1. SrRuO3 (space group C2/m), +1% biaxial strain in the (100) plane: DFT (PBE) DOS near EF (about ±0.4 eV) 0.622 states/eV per atom, strain energy Es 0.340 meV/atom, avg. in-plane stress (+ = tension) 0.489 GPa
2. cubic LiCdF3 (space group Pm-3m, #221): BLYP computed smallest direct gap 4.131 eV
3. zincblende ZnSe, +1.5% biaxial strain in the (001) plane: GW (G0W0 from PBE) computed smallest direct gap 2.243 eV; vs experiment: unstrained ZnSe (F-43m): band gap 2.7 eV (bulk)
4. orthorhombic GeNi (space group Pnma): DFT (PBEsol) volume per atom 13.1 Å³/atom; vs experiment: volume 13.40 Å³/atom (diffraction)
5. Ga3AlN4 (space group P-43m), +0.5% uniaxial strain along [111]: PET-OMAD-S (machine-learned potential) volume per atom 11.2 Å³/atom
6. hexagonal HfNb3N4 (space group P-6m2, #187), -1.5% biaxial strain in the (10-10) plane: PET-OMAD-S (machine-learned potential) volume per atom 10.5 Å³/atom
7. orthorhombic RuCoH3 (space group Cmcm, #63): MACE-MPA-0 (machine-learned potential) GH 39.48 GPa, isotropic Young's modulus in the Voigt–Reuss–Hill (VRH) scheme 109.9 GPa, Poisson's ratio (Hill) 0.392, longitudinal wave speed cL in a polycrystal 5.296 km s⁻¹, polycrystalline shear wave velocity 2.232 km s⁻¹, Debye temperature from elastic constants 396.0 K
8. trigonal ScCuTe2 (space group P3m1, #156), -2% uniaxial strain along [11-20]: PET-OMat-S+D3(BJ) (machine-learned potential) volume per atom 24.9 Å³/atom